Compound	Symmetry	System	Functional	Remark	Result	lab value
ScZr2Zn6	-	thin (10-10)-oriented layer, film thickness ca. 13 Å, Miller–Bravais indices {11-20} in the underlying hexagonal lattice	HSE	-	calculated energy band gap 0.0 eV	-
θ-manganese mononitride	I4/mmm	Co-on-Mn substitution (CoMn), substitution level 1/16	GGA-PBEsol	-	D(E) averaged from about 0.4 eV below to about 0.4 eV above E_F 0.546 states/eV per atom; near-E_F spin polarization 3.02 %; net magnetic moment of the simulation cell (spin only) 2.348 μB; largest single-site spin moment (m_max) 2.734 μB	-
hexagonal SiO2 (silicon dioxide)	P6_322	Nb-on-Si substitution (NbSi), substitution level 1/12	r²SCAN	doubtful: the cell's symmetry or starting geometry may have kept it from a lower structure	mean distance between the dopant and its 4 nearest neighbours 1.919 Å	-
Sc4SeS3	Pm-3m	neutral S vacancy, 32-atom cell, from the pure elements	GGA-PBEsol	doubtful	ΔE_f 3.8 eV	-
(110) tetragonal Cr3Pd2 surface	I4/mmm	film 5.9 angstroms in thickness	r2SCAN+SOC	doubtful	net spin moment 1.9 μB per atom	-
(110) orthorhombic BiAsSe surface	Pnma	film 3.5 angstroms in thickness	mBEEF	-	VBM depth below vacuum 5.4 eV	-
chalcopyrite ZnSnAs2	I-42d	Ni substituting for Sn, 1 in 8	GGA-PBEsol	doubtful	energy of substitution 1.2 eV	-
orthorhombic PtCu	Pmc2_1	Al-on-Pt substitution (AlPt) (next to 9 Cu and 3 Pt), substitution level 1/12	r2SCAN+SOC	-	D(E) averaged from about 0.4 eV below to about 0.4 eV above E_F 0.560 states/eV per atom	-
cubic SrCaPt	F-43m	neutral Ca monovacancy (VCa), supercell size: 48 atoms	LDA	-	calculated energy of the lowest unoccupied state relative to the highest occupied state 0.000 eV	-
trigonal CdO (cadmium(II) oxide)	P3m1	In-on-Cd substitution (InCd) (site 2 of 6), substitution level 1/24	HSE	-	calculated largest E_g near the Fermi energy 0.611 eV; calculated energy of the lowest unoccupied state relative to the highest occupied state 0.000 eV	undoped CdO (phase not stated): band gap = 0.84 eV (indirect)
LaRuSbO6	P312	Bi substituting for Ru, 1 in 6	r²SCAN	-	energy of substitution 0.6 eV	-
Nb6Cu7	R-3m	-	HSE	-	calculated energy band gap 0.0 eV	-
orthorhombic Ti4CdAg	Pmmn	-	HISS	-	D(E) averaged from about 0.4 eV below to about 0.4 eV above E_F 0.520 states/eV per atom	-
monoclinic ZrPS	C2/m	-	SOGGA	-	D(E) averaged from about 0.4 eV below to about 0.4 eV above E_F 0.193 states/eV per atom	-
(101) tetragonal Mg4ZrAg5 surface	P4/mmm	film 12.4 angstroms in thickness	GAM	doubtful: it includes the strain energy of another functional's geometry	E_surf 1.2 J m-2	-
triclinic In6NP2As3	P1	Sn-on-As substitution (SnAs) (site 1 of 3), substitution level 1/12	r²SCAN	-	unit cell dimension a 4.125 Å; lattice constant b 7.243 Å; c-axis length 11.01 Å; mean distance between the dopant and its 4 nearest neighbours 2.725 Å; relative variation of the volume per atom 0.903 %	-
monoclinic Ga2SSeTe	Cm	-	GGA-PBEsol	-	E_form -0.5 eV/atom	-
Pt2SSe3	-	2D slab	r²SCAN	doubtful	VBM depth below vacuum 6.2 eV	-
trigonal PbI2 (lead diiodide)	P3m1	2D slab, 4 layers thick	HSE12	-	calculated min. direct gap 3.257 eV	PbI2 (R-3m): band gap = 2.8 eV (film, 2 layers, scanning tunnelling spectroscopy)
orthorhombic Pb5S2Se3	Immm	-	r²SCAN	-	E_form -0.7 eV/atom	-
demicheleite-(I) (BiSI)	Pnma	neutral S interstitial, 24-atom cell	LDA	-	calculated largest E_g near the Fermi energy 0.933 eV; calculated energy of the lowest unoccupied state relative to the highest occupied state 0.933 eV	undoped BiSI (Pnma): band gap = 1.63 eV (band-edge photoluminescence peak at room temperature)
(100) orthorhombic In5PAs2Sb2 surface	Imm2	film 8.8 angstroms in thickness	HSE	-	calculated energy band gap 1.5 eV	-
monoclinic Bi8Se5S	C2/m	-	rev-vdW-DF2	-	D(E) averaged from about 0.4 eV below to about 0.4 eV above E_F 0.175 states/eV per atom; mixing energy relative to Bi4Se3 and Bi4S3 in the R-3m structure -1.260 meV per atom	-
(010) orthorhombic CsRbPdSe2 surface	Imm2	film 19.0 angstroms in thickness	r²SCAN	-	VBM depth below vacuum 4.0 eV	-
monoclinic Co2SiGe	Cm	-	PET-OMat-S (machine-learned potential)	-	mean atomic volume 13 A^3/atom	-
Hf3Zr2S4Se6	-	Sb substituting for Hf (next to 6 Se) in a sheet, 1 in 6	r2SCAN+rVV10	doubtful	net magnetic moment of the simulation cell (spin only) 0.333 μB; largest single-site spin moment (m_max) 0.042 μB	-
(010) orthorhombic ScAgSnS3 surface	Cmcm	film 20.5 angstroms in thickness	GGA-PBEsol	-	VBM depth below vacuum 5.1 eV	-
RbIn4I5	-	thin (100)-oriented layer, around 11 Å thick, {310} surface in the parent cubic setting	GGA-PBEsol	-	VBM depth below vacuum 4.6 eV	-
(001) orthorhombic UPO4Cl surface	Cmcm	film 3.5 angstroms in thickness	PBEsol+U	-	CBM depth below vacuum 4.0 eV	-
triclinic Sr7Ca3	P-1	Y-on-Sr substitution (YSr) (site 2 of 4), substitution level 1/21	GGA-PBEsol	-	unit cell dimension a 5.729 Å; lattice constant b 8.123 Å; c-axis length 10.77 Å; mean distance between the dopant and its 12 nearest neighbours 3.971 Å; relative variation of the volume per atom -1.882 %	-
rhombohedral SrPdF6	R-3m	S-on-F substitution (SF), substitution level 1/24	HSE	-	calculated largest E_g near the Fermi energy 2.501 eV; calculated energy of the lowest unoccupied state relative to the highest occupied state 2.501 eV; net magnetic moment of the simulation cell (spin only) 1 μB; largest single-site spin moment (m_max) 0.632 μB	-
TaS2 (tantalum(IV) sulfide)	-	N-on-S substitution (NS) in a sheet, N doping level: 12.5%	r2SCAN+SOC	-	D(E) averaged from about 0.4 eV below to about 0.4 eV above E_F 0.375 states/eV per atom	-